Simulation summary

According to r2SCAN+rVV10, Sc2HfN3 in P-3m1 has an atomic volume of 11 Å^3/atom.
At the r2SCAN+rVV10 level, Y3MnAu5 in R-3 shows an atomic volume of 21 Å^3/atom. Experiment gives Y3MnAu5 (R-3) a volume of 20.97 Å³/atom (293 K, diffraction).
At the r²SCAN level, Pd6Cu7 in I4/mmm shows an atomic volume of 13 Å^3/atom.
According to r2SCAN+rVV10, HfTiO4 in P2/c has an atomic volume of 10 Å^3/atom.
At the HSEsol level, RbAg3Cu4Al8Te16 in I-4 shows an atomic volume of 29 Å^3/atom.
According to r²SCAN, Sr3Hf2O7 in Ccce has an atomic volume of 15 Å^3/atom.
According to r²SCAN, SmCu2Ge2 in I4/mmm has an atomic volume of 17 Å^3/atom.
At the r²SCAN level, Nb12InAl3 in Pmmm shows an atomic volume of 18 Å^3/atom.
According to PBEsol, Ti3B2 in P4/mbm has an atomic volume of 11 Å^3/atom.
According to r²SCAN, Hf3Zr6O in Cmc21 has an atomic volume of 21 Å^3/atom.
At the r²SCAN level, MgAl2O4 (magnesium aluminium oxide) in Cmcm shows an atomic volume of 9 Å^3/atom. Experimentally, MgAl2O4 (Fd-3m) has a volume of 9.87 Å³/atom (diffraction).
According to r2SCAN+rVV10, Rb4SiS4 in P4_2/nmc has an atomic volume of 31 Å^3/atom.
According to r²SCAN, Pd4S (tetrapalladium sulfide) in P-42_1c has an atomic volume of 15 Å^3/atom.
At the r²SCAN level, RbPtAs in P2_1/c shows an atomic volume of 28 Å^3/atom.
According to r²SCAN, In2SeS2 in I4_1/amd (spin-restricted) has an atomic volume of 26 Å^3/atom.
According to r2SCAN+U, LiV2O5 in Pmn2_1 has an atomic volume of 12 Å^3/atom. Experimentally, LiV2O5 (Cmcm) has a volume of 12.53 Å³/atom (diffraction).